Q: What does r²SCAN give for TeO$_{2}$ (space group C2, no. 5) (remark: doubtful: it relaxed to a cell whose proportions differ from the given one's by over 8%; without LO-TO splitting)?
A: The highest optical phonon frequency at Γ is 782 cm⁻¹.
Measurements on TeO2 (P43212) find a highest zone-centre phonon of 786 cm⁻¹ (single crystal, 85 K, Raman scattering).

Q: What does r²SCAN give for BaPd2Au (space group R-3m)?
A: The calculated band gap E$_{g}$ is 0.00 eV.

Q: What does PBEsol+D3(BJ) give for SiC (space group Imm2, no. 44) (under an applied pressure of 2 GPa)?
A: The calculated smallest direct gap is 1.531 eV.
In the lab, SiC (3C, F-43m) at ambient pressure shows a smallest direct gap of 5.8 eV (X5v-X1c critical point transition, assigned with band calculation, reflectivity).

Q: What does HSE06+BSE give for Li2ClI (space group I-42d)?
A: The binding energy E$_{bind}$ of the lowest momentum-direct exciton is 0.687 eV, the spectral position of the lowest-energy bright exciton is 4.820 eV and the refractive index at λ = 589 nm from the Bethe–Salpeter equation is 1.917.

Task: estimate the PET-OMat-S (machine-learned potential) result for Ba$_{4}$Pd$_{4}$Te$_{3}$Se (space group Imm2, no. 44) (biaxial ε$_{∥}$ = +2%, (010) plane).
Answer: wavenumber of the lowest-lying optical phonon at the Brillouin zone centre (negative if imaginary) 36.38 cm⁻¹

Q: What does GGA-PBEsol give for potassium thallium hafnium fluoride (KTlHfF$_{6}$) (space group P312, no. 149)?
A: The cell volume per atom is 20.2 Å3/atom.

Task: estimate the GGA-PBEsol result for the Co-Cu-In compound CoCuIn$_{3}$ (space group P3m1, no. 156) (biaxial ε$_{∥}$ = +1%, (11$\bar{2}$0) plane).
Answer: ρ(300 K) 11.1 μΩ-cm

Task: estimate the GGA-PBEsol result for RbCO$_{3}$ (space group R$\bar{3}$c, no. 167) (biaxial ε$_{∥}$ = -1.2%, (11$\bar{2}$0) plane) (remark: doubtful: the average over energy may be far from the value at the Fermi level itself, and can even change the other way).
Answer: DOS near E$_{F}$ (about ±0.2 eV) 1.098 states/eV per atom

Q: What does GGA-PBEsol give for IrNiGeSi (space group Pmn2$_{1}$, no. 31)?
A: The bulk modulus K is 190 GPa.

Q: What does rVV10 give for ordered MgTe$_{0.5}$S$_{0.5}$ (space group Cm, no. 8)?
A: The cell volume per atom is 27.8 Å3/atom.

Q: What does GGA-PBEsol give for LaY3Sb2Se2 (space group Pm) (-1% biaxial strain in the (100) plane)?
A: The calculated band gap E$_{g}$ is 0.00 eV.

Q: What does MACE-MPA-0 (machine-learned potential) give for Ni3Zn (space group Pm-3m) (remark: without LO-TO splitting)?
A: The highest optical phonon frequency at Γ is 253 cm⁻¹.